Computed values

At the RPBE level, the (112) surface of BaRu4Sn6 (I-42m) shows an adsorption energy of H by RPBE of -0.74 eV. As measured, ZnO (2H, P63mc) has an electronic permittivity of 3.72. At the r²SCAN level, rock salt ZnO shows an electronic permittivity of 4.76, a lowest optical vibration at Γ of 240 cm⁻¹ and a highest vibration at Γ, with the longitudinal shift of 544 cm⁻¹. According to r2SCAN+rVV10, ternary skutterudite Ge3Ir2S3 has a net magnetic moment of 0.00 μB per atom. At the r2SCAN+rVV10 level, monoclinic YIn3N4 (Cm) shows a shear modulus of 43 GPa and a Young's modulus of 118 GPa. According to r2SCAN+rVV10, a neutral vacancy on the selenium sublattice in tetragonal ordered MgTe0.2Se0.8 (I-4m2) (Se-rich) has a formation energy of 4.55 eV. At the r²SCAN level, YNi3Sn2 (P-62m) shows a formation energy of -0.44 eV per atom. At the RPBE level, hexagonal Zr10Ga3Bi3 (10-10) (P-62m) (slab: large) shows an adsorption energy of H by RPBE of -0.84 eV. According to RPBE, orthorhombic FeCo2B (110) (Pnma) has an adsorption energy of H by RPBE of -0.572 eV, an adsorption energy of CO by RPBE of -1.57 eV and an adsorption energy of H less that of CO by RPBE of 1.00 eV. At the r2SCAN+rVV10 level, defect chalcopyrite HgGa2S4 shows a net magnetic moment of 0.00 μB per atom. According to GGA-PBEsol, tetragonal YIn(AsO4)2 (I-4m2) (compare: mixture) has a volume in PBEsol of 12.64 Å³ per atom and a formation energy in PBEsol of -1.930 eV per atom. Experiment gives BaGa2SiSe6 (alloy, R3) a band gap of 2.88 eV. According to HSE, triclinic BaGa2SiSe6 (P1) has a calculated band gap of 3.15 eV. At the DD-r2SCANH with spin-orbit coupling level, monoclinic KTlO (C2/m) shows a calculated band gap of 2.56 eV. According to GGA-PBEsol, orthorhombic Co5Al6 (Immm) has a bulk modulus of 171 GPa. At the HSE level, orthorhombic ZnBeO2 (Pna21) shows a calculated band gap of 4.80 eV. According to r²SCAN, hexagonal BaAl2O4 (P63) has a density of 4.07 g/cm³, an energy above competing phases of -23 meV/atom and a cohesive energy of 6.27 eV/atom. At the optB86b-vdW level, tetragonal Pb2IBrF2 (P4/nmm) shows a net magnetic moment of 0.00 μB per atom. According to r2SCAN+rVV10, tetragonal ordered Mg0.25Zn0.75Se (I-42m) has an elongation of the equilibrium shape of 1, a flatness of the equilibrium shape of 1.02, a share of the equilibrium shape on its main form of face of 66 %, a mean surface energy of the equilibrium shape of 0.57 J/m², a formation energy of a 5 nm particle of -0.863 eV per atom and a sphericity of the equilibrium shape of 0.91. At the r2SCAN+rVV10 level, orthorhombic SrAg2GeTe4 (I222) shows a density of 6.04 g/cm³, an energy above competing phases of 27 meV/atom, a cohesive energy of 3.33 eV/atom and a states at Fermi level of 0.06 per eV per atom. At the r2SCAN+rVV10 level, cubic LiMgPdGa (211) (F-43m) shows a surface energy of 0.99 J/m². At the r²SCAN level, Be2PN3 (Cmc21) shows a shear modulus of 195 GPa and a Young's modulus of 456 GPa. At the r²SCAN level, tetragonal Ag6GeO4(SO4) (I41/amd) shows a formation energy of -0.86 eV per atom. According to r2SCAN+rVV10, a neutral vacancy on the cadmium sublattice in monoclinic Cd2Zn2Te3Se (C2) has a change of the net moment by a vacancy of 0.00 μB. At the HSE level, CuPt-ordered In0.5Ga0.5P (R3m) shows a complexity factor of the holes in HSE06 of 1.2, a hole mass in HSE06, in the lightest direction of 0.36 mₑ, a hole mass in HSE06, in the heaviest direction of 1.26 mₑ, a least vertical distance from the holes' band to the next, near its edge, in HSE06 of 0.07 eV, an assured complexity factor of the holes in HSE06 of 1.2 and an assured density-of-states mass of the holes in HSE06 of 0.54 mₑ. At the r2SCAN+U level, orthorhombic Mn2VO5 (Pnma) shows a shear modulus of 48 GPa and a Young's modulus of 126 GPa.